{"formula": "YSc₂InN₄", "sg": "I4̄m2", "case": "+1% biaxial strain in the (001) plane", "xc": "PBE", "elastic strain energy [meV atom⁻¹]": 2.456, "average in-plane stress (tensile positive) [GPa]": 3.144}
{"formula": "SnHfO₃", "sg": "R3̄", "case": "-1.5% biaxial strain in the (0001) plane", "xc": "rev-vdW-DF2", "orientationally averaged effective hole mass (harmonic average) [m_e]": 0.549, "elastic strain energy [meV atom⁻¹]": 5.130, "average in-plane stress (tensile positive) [GPa]": -3.082}
{"formula": "CaTi₂SnS₆", "sg": "P4/mmm", "xc": "PET-OMAD-S (machine-learned potential)", "wavenumber of the lowest-lying optical phonon at the Brillouin zone centre (negative if imaginary) [cm⁻¹]": -154.3}
{"formula": "ZrPtSi₄", "sg": "Amm2", "xc": "LDA", "average DOS within approximately ±0.2 eV of the Fermi level [states/eV per atom]": 0.472}
{"formula": "anatase (TiO₂)", "case": "at 12 GPa", "xc": "PBEsol", "ΔV/V0 [%]": -6.113}
{"formula": "Hf₂Ti₅IrSi₈", "sg": "Pm", "case": "+1.2% biaxial strain in the (010) plane", "xc": "r2SCAN+SOC", "average DOS within approximately ±0.4 eV of the Fermi level [states/eV per atom]": 0.455}
{"formula": "Zn₂SbI", "sg": "P6̄m2", "case": "at 0.5 GPa", "xc": "PBEsol+SOC", "density of states at the Fermi level [states/eV per atom]": 0.318, "⟨vF⟩ [10⁵ m/s]": 6.898}
{"formula": "Al₂PAs", "sg": "P4̄m2", "case": "+5.4% shear strain between [100] and [001]", "xc": "PET-MAD-S 1.6 (machine-learned potential)", "wavenumber of the lowest-lying optical phonon at the Brillouin zone centre (negative if imaginary) [cm⁻¹]": 129.4}
{"formula": "Sn₂AlTaO₆", "sg": "P4/mmm", "xc": "PBE", "orientationally averaged effective hole mass (harmonic average) [m_e]": 0.371}
{"formula": "LaB2", "sg": "P6/mmm", "xc": "r2SCAN", "average volume per atom [Å3/atom]": 14}
{"formula": "CaZnSn₂O₆", "sg": "R3", "xc": "SevenNet-l3i5 (machine-learned potential)", "K0 [GPa]": 110}
{"formula": "VIn₃O₆", "sg": "R3", "xc": "PET-OMat-S (machine-learned potential)", "K0 [GPa]": 160}
{"formula": "InGaN₂", "sg": "P3m1", "case": "+1.5% uniaxial strain along [1-100]", "expt.": "In0.5Ga0.5N (alloy, wurtzite, P63mc): band gap 1.75 eV (film, 295 K, optical absorption)", "xc": "GW (G0W0 from PBEsol)", "computed Eg (direct) [eV]": 0.932}
{"formula": "Ti₂Pt₂SiGe", "sg": "P4̄m2", "case": "-3.6% uniaxial strain along [100]", "xc": "PBEsol", "remark": "without LO-TO splitting", "highest Γ-point phonon frequency [cm⁻¹]": 341}
{"formula": "TiMoN₂", "sg": "P3m1", "case": "-4.5% biaxial strain in the (10-10) plane, other dimensions held", "xc": "SCAN", "average DOS within approximately ±0.4 eV of the Fermi level [states/eV per atom]": 0.363}
{"formula": "LiPb", "sg": "Fdd2", "xc": "PBE+D3(BJ)", "average DOS within approximately ±0.4 eV of the Fermi level [states/eV per atom]": 0.319}
{"formula": "CsAu₃Se₂", "sg": "P3̄m1", "xc": "GW (G0W0 from PBE)", "computed Eg (direct) [eV]": 2.459}
{"formula": "CdZnS2", "sg": "R3m", "xc": "PET-OMat-S (machine-learned potential)", "VRH shear modulus G [GPa]": 23.89, "Hill Young's modulus EH [GPa]": 63.11, "C11 [GPa]": 93.14, "C12 [GPa]": 40.31, "C13 [GPa]": 37.42, "C33 [GPa]": 112.2}
{"formula": "HfTi₂VSe₈", "sg": "P2/m", "xc": "PBEsol", "mass per unit volume [g/cm3]": 6.317, "average nearest-neighbor distance [Å]": 2.510, "lattice parameter a [Å]": 5.585, "b [Å]": 3.499, "lattice parameter c [Å]": 12.87, "interaxial angle β in the conventional cell [°]": 90.31}
{"formula": "Li₃Ni₄NbO₈", "sg": "C2/m", "case": "spins ferromagnetic", "xc": "TPSS", "average DOS within approximately ±0.4 eV of the Fermi level [states/eV per atom]": 0.144, "spin polarisation near the Fermi level [%]": -2.32, "largest single-site spin moment (m_max) [μ_B]": 1.629}
{"formula": "B₂NP", "sg": "R3m", "xc": "PET-OMAD-S (machine-learned potential)", "average volume per atom [Å3/atom]": 9}
{"formula": "CaOsO3", "sg": "I4/mcm", "xc": "PBE", "enthalpy of formation [eV/atom]": -1.7}
{"formula": "WMoO6", "sg": "P21", "case": "+0.8% biaxial strain in the (001) plane", "xc": "PBEsol", "average volume per atom [Å3/atom]": 14}
{"formula": "Sr₂HfNbO₆", "sg": "P4/mmm", "xc": "MACE-MPA-0 (machine-learned potential)", "average volume per atom [Å3/atom]": 14}